Simulation summary

NbMoPt14 intermetallic (space group P4/mmm), neutral platinum-site vacancy (V_Pt) (site 1 of 5), 32-atom cell | HSE12s | DOS near E_F (about ±0.4 eV): 0.681 states/eV per atom
CaYSn2 intermetallic (space group P4/mmm), arsenic-for-tin substitution (As_Sn), 1 in 16 | r2SCAN+D3(BJ)-ATM+SOC | DOS near E_F (about ±0.4 eV): 0.558 states/eV per atom
Ti3Mo3Al2 intermetallic (space group R32) | DFT-PBEsol | lowest optical phonon frequency at Γ (imaginary shown as negative): 97.60 cm⁻¹
GdLaO2 (gadolinium lanthanum oxide) (space group R-3m) | DFT-PBEsol | lattice parameter a: 3.489 angstrom | c-axis lattice parameter: 17.43 angstrom | mass density: 8.900 g/cm³ | ⟨d_NN⟩: 2.432 angstrom | avg. distance from La to its 6 NNs: 2.599 angstrom
AgInSe2 (space group R-3m), Ga substituting for In, 1 in 7 | AM05 | DOS near E_F (about ±0.4 eV): 0.341 states/eV per atom
anti-K2NiF4-type Br2K4O | r2SCAN+D4 | V/N: 30.8 Å³ per atom [lab value: volume = 31.25 Å³/atom (diffraction)]
platinum sesquisulfide (Pt2S3) (space group C2/m), phosphorus-for-sulfur substitution (P_S) (site 3 of 3), 1 in 18 | optB88-vdW | DOS near E_F (about ±0.4 eV): 0.234 states/eV per atom
ScPt2Si2 (scandium platinum silicide) (space group P4/nmm), (100)-oriented surface, 9.7 Å film | r2SCAN+SOC | DOS near E_F (about ±0.2 eV): 0.545 states/eV per atom